Computed values

1. Pt2CdSn (P-6m2), (11-20) surface, 8.3 Å film: GGA-PBE work function 4.53 eV
2. ScNbGa2 (#123), (110) surface plane, 8.2 Å film: GGA-PBE work function 3.77 eV
3. WPb2 (#180), (0001) surface plane, 10.2 Å film: GGA-PBE work function 4.14 eV
4. GaS, As dopant on a S site (As(S)) in a sheet, under +1.2% of biaxial strain in its plane, 25% As: HSE03 work function 5.91 eV
5. SiP, neutral P-site vacancy (V(P)) (site 3 of 3) in a sheet, 36-atom cell: GGA-PBEsol (remark: doubtful: the k-mesh, or the interpolation on it, may be too coarse) work function 5.25 eV
6. β-MoGe2 (#139), (101) surface plane, 15.5 Å film: r²SCAN work function 4.93 eV
7. TiGa3 (#221), (111) surface plane, 4.5 Å film: r²SCAN work function 4.34 eV
8. HfNiSi4 (#166), (11-20) surface plane, 7.3 Å film: optB88-vdW work function 4.52 eV
9. MoS2, P substituting for S in a sheet, 7.14% P: GGA-PBE work function 5.88 eV
10. B2 NiAl (#221), (110) surface plane, 10.1 Å film: GGA-PBEsol work function 4.84 eV; vs measured: work function = 4.81 eV (CsCl structure (B2), (110) face, photoemission low-energy cutoff)
11. TiTa2 (#164), (0001) surface plane, 8.5 Å film: vdW-DF2 work function 3.39 eV
12. CoCuSi2 (#26), (010) surface plane, 11.3 Å film: AM05 work function 3.88 eV
13. NiTeSe (#156), (11-20) surface plane, 5.6 Å film: GGA-PBE work function 4.86 eV
14. C49 TiSi2 (#63), (001) surface plane, 3.6 Å film: GGA-PBEsol work function 4.35 eV; vs measured: TiSi2 (Fddd): work function = 3.95 eV
15. Bi3SbSe3Te3, Br substituting for Se (next to 3 Bi) in a sheet, 1 in 6: revPBE (remark: doubtful) work function 4.25 eV
16. Ta2CAl (#166), (11-20) surface plane, 9.2 Å film: GGA-PBE work function 3.80 eV
17. CoFe, (100) slab, about 8 Å thick, with Ru for the outermost Fe: DFT-LDA work function 4.49 eV
18. Ti3CN2 (#164), (10-10) surface plane, 7.9 Å film: optB88-vdW work function 4.15 eV
19. Ti2SiGe (C2/m), (100) surface, 4.3 Å film: GGA-PBEsol work function 3.72 eV
20. MnP-type NiSi (#62), (100) surface plane, 7.8 Å film: GGA-PBE work function 4.84 eV; vs measured: NiSi (Pnma): work function = 4.82 eV
21. MnTiAsSb (#156), (11-20) surface plane, 3.7 Å film: GGA-PBEsol work function 5.04 eV
22. CoAgSn2 (Pmn21), (010) surface, 20.7 Å film: WC work function 4.39 eV
23. rutile RuO2, (001) surface plane, 4.6 Å film: r²SCAN work function 4.47 eV; vs measured: RuO2 (P42/mnm): work function = 4.9 eV
24. D019 Ti3Sn (#194), (0001) surface plane, 7.1 Å film: AM05 work function 3.82 eV